Computed values

With r²SCAN, we obtain for orthorhombic CuIrMo₄TaW (space group Pmm2, orthorhombic) a theoretical bandgap energy of 0.0 eV.
Calculations on rhombohedral CdCl₆Pb (space group R3̄, rhombohedral) with WC yield a theoretical bandgap energy of 1.1 eV.
With optB88-vdW, we obtain for hexagonal niobium disulphide (space group P6₃/mmc, hexagonal) (keeping the NbSe₂ lattice) a theoretical bandgap energy of 0.0 eV. When unstrained NbS2 (phase not stated) is measured, the band gap is 0 eV (a metal, no gap).
Calculations on orthorhombic antiperovskite OSiSr₃ (under +2.25% shear between [100] and [010]) with GGA-PBEsol yield a theoretical bandgap energy of 0.3 eV. Experiment gives unstrained OSiSr3 (Pnma) a band gap of 0.84 eV (powder, diffuse reflectance).
With HISS, we obtain for hexagonal Al₄CaPt₆Sr (space group P6/mmm, hexagonal) a theoretical bandgap energy of 0.0 eV.
With OFR2, we obtain for tetragonal platinum monosulfide (space group P4₂/m, tetragonal) a theoretical bandgap energy of 0.3 eV. When PtS (tetragonal, B17, P42/mmc) is measured, the optical gap is 0.8 eV (polycrystal).
Calculations on rhombohedral AgCs₃K₂Sb₂ (space group R3̄m, rhombohedral) ((101̄0) in-plane biaxial strain of -3.6%) with MVS yield a theoretical bandgap energy of 1.9 eV.
With HSE06+D3(BJ), we obtain for triclinic C₄H₅IN₂O (space group P1̄, triclinic) (external pressure of 8 GPa) a theoretical bandgap energy of 4.3 eV.
With r²SCAN, we obtain for Ni3As2O8 (space group P-1) (remark: doubtful: the run may have ended in a false, metastable or unconverged electronic or spin state) a theoretical bandgap energy of 1.7 eV.
Calculations on orthorhombic Be₃Cd₂S₃Se₂ (space group Imm2, orthorhombic) with evGW@r2SCAN yield a theoretical bandgap energy of 3.3 eV.
Calculations on trigonal HfNbPtS₆ (space group P3m1, trigonal) with TASK yield a theoretical bandgap energy of 0.0 eV.
With PBEsol+SOC, we obtain for rhombohedral CuPd₆ (space group R3̄, rhombohedral) a theoretical bandgap energy of 0.0 eV.